DFT results

Cu2Si2S3O3 [Pmm2] by PBEsol+D3(BJ) -> theoretical band gap 0.00 eV
HfNi2B2 [I4/mmm] by hybrid DFT (HSE06) -> theoretical band gap 0.00 eV
PdSbAs [Pmn2_1], +1.6% biaxial strain parallel to (001) by PBEsol+DMFT -> theoretical band gap 0.00 eV
In4AlP5 [I-4m2] by hybrid DFT (HSE06) -> theoretical band gap 1.83 eV; vs observed: Al0.2In0.8P (P63mc): band gap = 1.8 eV (nanostructure, 300 K, broad cathodoluminescence peak assigned to the shell)
RuAl5 [I4/mcm], on the lattice of CoAl5 by TM -> theoretical band gap 0.00 eV
Cu2ZnHfS4 [I-42m] by hybrid DFT (HSE06) -> theoretical band gap 2.39 eV
NaAgYInI6 [R3], under biaxial strain of +2% in the (0001) plane, other dimensions fixed by MN15 -> theoretical band gap 4.72 eV
silver telluride [Cmcm] by GW (G0W0@r²SCAN) -> theoretical band gap 0.65 eV; vs observed: Ag2Te (P21/c): band gap = 0.06 eV
RhPtZnCd [Pmmm] by AM05 -> theoretical band gap 0.00 eV
CsAuCuTe2 [Cmme] by hybrid DFT (HSE06) (remark: doubtful: it relaxed to a cell whose proportions differ from the given one's by over 8%) -> theoretical band gap 0.00 eV
Ga6AlP3Sb4 [R3m], with the lattice vectors of Ga6AlP3As4 by DFT (r2SCAN) -> theoretical band gap 0.00 eV
half-Heusler TiIrSb [F-43m], ε_[110] = -1.2%, uniaxial by hybrid DFT (HSE06) -> theoretical band gap 1.65 eV; vs observed: unstrained TiIrSb (F-43m): optical gap = 2.4 eV (diffuse reflectance)